compound, space group, case, method, remark, result, experiment
ZnCrF5, C2/c, (001) surface, r²SCAN+U, -, surface energy σ 0.6 J/m2, -
Y₃ScO₆, "R3̄, No. 148", -, Boltzmann equation in r²SCAN+rVV10, -, "relative coherence contribution to the lattice thermal conductivity at 300 K (BTE, r2SCAN) 4.00 %; κ_L,max/κ_L,min at 300 K (r2SCAN, BTE) 1.12; κ_lat along the lowest-conductivity axis (T = 300 K, BTE, r²SCAN) 12.42 W/(m K); mean relative phonon linewidth at 300 K (BTE, r2SCAN) 1.30 %; BTE-calculated mean phonon thermal conductivity κ_ph at 300 K using the r²SCAN functional 13.45 W/(m K)", -
CuGa₂AsS₂, "I4̄m2, No. 119", -, r2SCAN, -, net magnetization 0.0 μ_B/atom, -
Mg₄Al₃, "P6/mmm, No. 191", -, r²SCAN+rVV10, -, heat of formation 0.0 eV/atom, -
TiCu₅, "P6̄2m, No. 189", spin-orbit: if heavy, linear response in r²SCAN, -, λ 0.39, -
MgGaAlS₄, "I4̄, No. 82", -, HSE06, -, computed minimum direct band gap 4.32 eV, -
stannite Cu2ZnSiS4, I-42m, -, HSE06, -, computed bandgap energy 2.5 eV, "Cu2ZnSiS4 (α, orthorhombic): band gap 3.04 eV"
La₅IrIn₂, "Pbam, No. 55", -, "r²SCAN, from the optical spectrum", -, intraband plasma frequency 2.08 eV, -
Cu₂GaAlSe₂S₂, "C2, No. 5", -, r2SCAN, -, "κ_L along the highest-κ direction at 300 K (r2SCAN, BTE) 6.95 W/(m K)", -
PdAuSe₄, "P2/m, No. 10", -, "Meep, on r²SCAN", -, wire-grid extinction ratio (ER) at λ = 193 nm 18.3 dB; WGP transmittance at 193 nm 27 %, -
Ni₂N, "P4/mmm, No. 123", -, "r²SCAN+rVV10, from the optical spectrum", -, intraband plasma frequency 5.03 eV, -
orthorhombic perovskite ScCrO₃, -, -, Boltzmann equation in r²SCAN, -, r2SCAN coherence fraction κ_C/(κ_P + κ_C) at 300 K 10.58 %; mean relative phonon linewidth at 300 K (r2SCAN) 2.1 %, -
TaNb₂B₂, "P4/mbm, No. 127", -, "r²SCAN, from the Fermi surface", -, ⟨ω_p⟩ 4.61 eV, -
Bi4O7, P-1, -, HSE06, -, computed minimum direct band gap 2.54 eV; computed E_g^SOC 2.34 eV; D_calc 9.12 g/cm^3; decomposition energy (negative if stable) 4 meV atom⁻¹, "band gap 1.82 eV (powder, UV-vis diffuse reflectance)"
Cu2PSe3, Imm2, -, r2SCAN, -, D_calc 5.33 g/cm^3; decomposition energy (negative if stable) 45 meV atom⁻¹; atomisation energy per atom 3.28 eV/atom; DOS(E_F) 0.26 per eV per atom, -
PbTi₃O₇, "P2₁/m, No. 11", -, r2SCAN, -, shear elastic modulus 73 GPa; Young modulus 189 GPa, -
kagome-staircase Mn₃V₂O₈, -, -, "Meep, on r²SCAN with the gap of HSE06", -, wire-grid extinction ratio (ER) at λ = 248 nm 20.1 dB; WGP transmittance at 248 nm 49 %, -
TmBi₂O₄Cl, "P4/mmm, No. 123", -, the Bethe-Salpeter equation for an X-ray absorption spectrum (on r²SCAN's bands), -, Bethe–Salpeter Cl 1s photoabsorption cross section at the lowest-energy peak 0.23 Mb, -
TlInS₂-III, -, -, "AMSET without the carriers' screening of phonons (r²SCAN's bands fitted to HSE06's, with spin-orbit coupling)", -, "relative contribution of polar optical phonons to hole scattering in the pure crystal at 600 K 94 %; AMSET peak σS² along the most favorable axis divided by σS² along the least favorable axis at equal p-type doping and 600 K 4.6; maximum p-type power factor along the best axis at 600 K from AMSET 12.3 μW/(cm K²); hole conductivity σ_p from AMSET (10¹⁹ holes/cm³, 600 K) 24 S/cm; hole mobility at p = 10¹⁹ cm⁻³ and 600 K (AMSET) 15 cm²/(V s)", -
CdZn₄O₅, "I4̄m2, No. 119", -, DD-RSH-CAM with spin-orbit coupling, -, computed DD-RSH-CAM E_g(min. direct) − E_g(fundamental) 0.00 eV, -
Tb2SnS5, Pbam, -, HSE06, 4f levels left out, computed minimum direct band gap 0.98 eV; computed E_g^SOC 0.92 eV, -
pyrochlore Y2Ge2O7, Fd-3m, -, r2SCAN, -, heat of formation -2.9 eV/atom, -
RaSr₃Zr₄O₁₂, "P4/mmm, No. 123", -, r²SCANh, without LO-TO splitting, highest-frequency Γ mode without LO–TO splitting 801 cm^-1, -
Ti₂ReTc, "Fm3̄m, No. 225", -, r2SCAN, -, net magnetization 0.0 μ_B/atom, -
Mn₃Pd₇, "C2/m, No. 12", (3 1 1̄)-oriented surface, r²SCAN+rVV10, -, surface energy σ 2.1 J/m2, -
TaNb4C4, C2/m, (31-2) surface, r²SCAN+rVV10, -, surface energy σ 2.2 J/m2, -
Hf₃Tc₂In, "P4/mmm, No. 123", -, r2SCAN, -, D_calc 12.50 g/cm^3; decomposition energy (negative if stable) -26 meV atom⁻¹; DOS(E_F) 0.45 per eV per atom, -
Sc5Se8, C2/m, -, r²SCAN+rVV10, -, D_calc 4.47 g/cm^3; decomposition energy (negative if stable) 78 meV atom⁻¹; atomisation energy per atom 5.11 eV/atom; DOS(E_F) 0.36 per eV per atom, -
LiMgInO₃, "Imm2, No. 44", -, r2SCAN, -, compression modulus 139 GPa, -
Hf₄ZnN₂, "Cmcm, No. 63", -, r2SCAN, -, compression modulus 192 GPa, -
Fe₅GaGe₂, "I4/mmm, No. 139", -, "r²SCAN, at 300 K with vibrations", -, equilibrium volume at 300 K (r2SCAN + phonons) 13.03 Å³/atom, -
LaFe₂Ge₂, "I4/mmm, No. 139", -, r2SCAN, -, net magnetization 1.1 μ_B/atom, -